Al3 W1 (C2/m) | HSE03 | density of electronic states g(E) within roughly 0.4 eV on either side of the Fermi level 0.121 states/eV per atom
HfNi4Al3 (R-3m), neutral Ni-on-Hf antisite, 32-atom cell | r2SCAN | density of electronic states g(E) within roughly 0.4 eV on either side of the Fermi level 0.519 states/eV per atom
Hf1 S2 Sn1 Te2 (P3m1) | r2SCAN+D3(BJ) | density of electronic states g(E) within roughly 0.4 eV on either side of the Fermi level 0.251 states/eV per atom
La2 Sn5 (P2/m), neutral tin vacancy (site 2 of 6), 28-atom host supercell | HSE06 | density of electronic states g(E) within roughly 0.4 eV on either side of the Fermi level 0.443 states/eV per atom
Ge1 Rh4 Ti1 Zn2 (P4/mmm) | PBEsol | density of electronic states g(E) within roughly 0.4 eV on either side of the Fermi level 0.343 states/eV per atom
1T-TiSe2 (P-3m1) | r2SCAN+rVV10 | density of electronic states g(E) within roughly 0.4 eV on either side of the Fermi level 0.289 states/eV per atom
Fe4 Nb1 Ti1 (F-43m), osmium incorporated on the iron sublattice, sublattice concentration 1/16 | LDA | density of electronic states g(E) within roughly 0.4 eV on either side of the Fermi level 1.445 states/eV per atom | near-E_F spin polarization -9.37 %
FeAl6Si2 (P-62m) | LDA | density of electronic states g(E) within roughly 0.4 eV on either side of the Fermi level 0.368 states/eV per atom
Ba4ScBi3O12 (Im-3m), neutral Sc-on-Bi antisite, 40-atom cell | WC | density of electronic states g(E) within roughly 0.4 eV on either side of the Fermi level 0.081 states/eV per atom
C1 Ga1 Hf2 (P6_3/mmc) | r2SCAN+SOC | density of electronic states g(E) within roughly 0.4 eV on either side of the Fermi level 0.285 states/eV per atom
A15 Nb3Ir, hafnium incorporated on the iridium sublattice, sublattice concentration 1/8 | HSE06 | density of electronic states g(E) within roughly 0.4 eV on either side of the Fermi level 0.536 states/eV per atom
Y2Ge (P31m), neutral Y vacancy (12-fold site), 27-atom cell | OFR2 | density of electronic states g(E) within roughly 0.4 eV on either side of the Fermi level 1.090 states/eV per atom
Ca2 Sr1 Zn2 (I4/mmm), nickel incorporated on the zinc sublattice, doped with 25% nickel | PBEsol | density of electronic states g(E) within roughly 0.4 eV on either side of the Fermi level 0.888 states/eV per atom
Ag1 Au5 Zn4 (P4/mmm), tin incorporated on the zinc sublattice (8-fold site), sublattice concentration 1/16 | PBEsol | density of electronic states g(E) within roughly 0.4 eV on either side of the Fermi level 0.263 states/eV per atom
Ir2 Ni1 (I4/mmm), gold incorporated on the nickel sublattice, sublattice concentration 1/9 | AM05 | density of electronic states g(E) within roughly 0.4 eV on either side of the Fermi level 1.288 states/eV per atom
Mg2TiGa (P4/mmm), neutral Xe interstitial, 32-atom cell | MS-PBEl | density of electronic states g(E) within roughly 0.4 eV on either side of the Fermi level 0.578 states/eV per atom
Al2 C2 Cr1 Zr3 (P3m1) | HSE06 | density of electronic states g(E) within roughly 0.4 eV on either side of the Fermi level 0.260 states/eV per atom | near-E_F spin polarization -7.67 % | maximum local spin moment 2.534 μB
WFe2Ni (P4/mmm) | PBEsol | density of electronic states g(E) within roughly 0.4 eV on either side of the Fermi level 0.858 states/eV per atom | near-E_F spin polarization -23.10 % | maximum local spin moment 0.986 μB
Ga5 Mn1 Zr1 (P4/mmm), neutral gallium vacancy (12-fold site), 28-atom host supercell | r2SCAN | density of electronic states g(E) within roughly 0.4 eV on either side of the Fermi level 0.368 states/eV per atom | near-E_F spin polarization -10.88 % | net μ_spin per cell 9.578 μB | maximum local spin moment 2.849 μB
CaPd2Zn2 (I4/mmm), neutral B interstitial, 30-atom cell | rMS-RPBEl | density of electronic states g(E) within roughly 0.4 eV on either side of the Fermi level 0.355 states/eV per atom
Cu3 P1 S4 (P-43m), neutral phosphorus-on-copper antisite, 32-atom host supercell | PBEsol | density of electronic states g(E) within roughly 0.4 eV on either side of the Fermi level 0.117 states/eV per atom
Cu3 In1 Sn4 Sr2 (P-4m2) | PBEsol | density of electronic states g(E) within roughly 0.4 eV on either side of the Fermi level 0.325 states/eV per atom
Heusler MnCo2Si, arsenic incorporated on the manganese sublattice, sublattice concentration 1/8 | PBEsol | density of electronic states g(E) within roughly 0.4 eV on either side of the Fermi level 0.403 states/eV per atom | near-E_F spin polarization 37.55 % | net μ_spin per cell 38 μB | maximum local spin moment 3.012 μB
FeAl (Pm-3m) | MGGAC | density of electronic states g(E) within roughly 0.4 eV on either side of the Fermi level 1.194 states/eV per atom | near-E_F spin polarization -66.36 % | maximum local spin moment 2.037 μB; vs expt.: ordered moment = 0 μB (for Fe)
Ti3Co5B2 (P4/mbm), neutral B vacancy, 40-atom cell | HSE06 | density of electronic states g(E) within roughly 0.4 eV on either side of the Fermi level 0.293 states/eV per atom
Ga1 Pd1 Rh1 (I4mm), gold incorporated on the palladium sublattice, sublattice concentration 1/9 | v2-sregTM | density of electronic states g(E) within roughly 0.4 eV on either side of the Fermi level 0.624 states/eV per atom
Ca1 La9 Y2 (P4/mmm), neutral yttrium vacancy, 24-atom host supercell | WC | density of electronic states g(E) within roughly 0.4 eV on either side of the Fermi level 1.595 states/eV per atom
Al3 Ir1 Rh2 (P4/mmm) | MS-B86bl | density of electronic states g(E) within roughly 0.4 eV on either side of the Fermi level 0.295 states/eV per atom
Ge2 Se10 Sn3 (P-3m1) | LDA | density of electronic states g(E) within roughly 0.4 eV on either side of the Fermi level 0.336 states/eV per atom
Cu2 Ge2 Ni3 (R-3m), neutral copper vacancy, 28-atom host supercell | PBEsol | density of electronic states g(E) within roughly 0.4 eV on either side of the Fermi level 0.523 states/eV per atom
Ba2MnPt3Sn4 (P-4m2), neutral Sn vacancy (site 1 of 3), 30-atom cell | PBEsol | density of electronic states g(E) within roughly 0.4 eV on either side of the Fermi level 0.618 states/eV per atom | near-E_F spin polarization -2.49 % | net μ_spin per cell 10.41 μB | maximum local spin moment 3.633 μB
A15 Ta3Au | HSE06 (remark: doubtful: the average over energy may be far from the value at the Fermi level itself, and can even change the other way) | density of electronic states g(E) within roughly 0.4 eV on either side of the Fermi level 0.893 states/eV per atom